crystal; symmetry; case; experiment; theory; remark; calculated electronic band gap [eV]
MgHgAs2O7; C2; -; -; PBEsol; -; 1.6
Co1 O4 Pt2 Zn1; P2/m; -3% (100) biaxial strain, out-of-plane dimension fixed; -; PBE; -; 0.0
Co5Rh; Pmm2; -; -; r2SCAN; -; 0.0
Al1 In1 O3; R3c; -; -; HSE06@PBE; -; 4.0
ordered MgSe0.25Te0.75; Cm; (001) in-plane biaxial strain of -1.5%; -; PBEsol; -; 2.1
Al; Fm-3m; 6 GPa; Al (Fm-3m) at ambient pressure: band gap = 0 eV (a metal, no gap); AM05; -; 0.0
O4 Ru1 Ta1; Pmmm; -; -; r2SCAN; -; 0.0
ordered Nb0.5Ta0.5Si; Pmmm; -; -; LAK; -; 0.0
Ba1 La2 O6 Zr1; P21/c; -; -; r2SCAN; -; 2.8
HfCrC; P3m1; -; -; r2SCAN; -; 0.0
ordered Hf0.5Zr0.5O2; Cmmm; -; -; GW (G0W0@LDA); -; 5.4
In1 N7 Sc5 Y1; Cm; (001) in-plane biaxial strain of -2%; -; PBE; -; 0.4
Nb1 O4 V1; P21; FM spin arrangement; -; AM05; doubtful; 0.0
ordered Cd0.5Zn0.5O; P-4m2; (001) in-plane biaxial strain of +2.4%; -; LDA; doubtful: the gap is so narrow that the bands may be crossed or inverted; 0.1
Ge1 Mg2 O6 Si1; Cc; +3% [100]/[010] shear strain; -; HSEsol; -; 5.4
ordered In0.5Al0.5N; P3m1; -; In0.5Al0.5N (alloy, wurtzite, P63mc): optical gap = 2.56 eV (film, sputtered on sapphire, degenerate n-type 10^20-10^21 cm-3, Burstein-Moss shifted); GW (G0W0@PBEsol); -; 1.8
O2 Te1 Y2; I4/mmm; -; -; GW (G0W0@PBEsol); -; 2.0
rhombohedral LaAlO3; R-3c; -; band gap = 5.6 eV (perovskite); HSE06@PBE; -; 5.9
In1 N4 Sc1 Y2; Pmmm; +6.75% [100]/[010] shear strain; -; r2SCANh; -; 1.5
zinc-blende GaN; -; -; band gap = 3.27 eV (zincblende, direct); PBE; -; 1.6
Cl3 Mg3 P1; Pm-3m; -; -; PBE0; -; 4.0
ordered In0.5Ga0.5P; Cm; (001) in-plane biaxial strain of +1%; In0.5Ga0.5P (phase not stated): band gap = 1.83 eV (p-type); PBE0@PBE; -; 2.3
AgBiO2; P4mm; at 6 GPa; -; PBE+D3(BJ); doubtful: the gap is so narrow that the bands may be crossed or inverted; 0.1
ordered ZnS0.5Se0.5; R3m; 1 GPa; -; PBE; -; 1.6
Co6 Ge3 Si3 Zr1; P-6m2; -; -; r2SCAN; -; 0.0
HfZrS4; I-4m2; -; -; HSE06; -; 1.0
I2 Mo1 P2 W1; P-6m2; -; -; rSCAN; -; 0.0
marcasite-type RuP2; Pnnm; -1.5% biaxial strain in the (100) plane; unstrained RuP2 (Pnnm): optical gap = 1.0 eV (ceramic, 298 K, approximate, sintered, diffuse reflectance); PBEsol; -; 0.3
hexagonal BN; -; -; band gap = 6.0 eV (hexagonal (α-BN), approximate); GW (G0W0@PBE); -; 5.1
α-SnSe; Pnma; (100) in-plane biaxial strain of -1.2%; unstrained SnSe (Pnma): band gap = 0.9 eV (indirect); GLLB-SC; -; 1.0
tausonite (SrTiO3); -; -1.2% uniaxial deformation along [110]; unstrained SrTiO3 (perovskite, Pm-3m): band gap = 3.25 eV (ellipsometry); HSE06; -; 3.3
Ag1 Co1 Si2; Pmc21; (100) in-plane biaxial strain of -2%; -; revPBE; -; 0.0